DFT results

Task: estimate the r²SCAN+rVV10 result for monoclinic BiBr<sub>3</sub> (bismuth tribromide) [P2<sub>1</sub>/c].
Answer: average volume per atom 31.3 Å³/atom
In experiments on it, the volume is 33.01 Å³/atom (diffraction).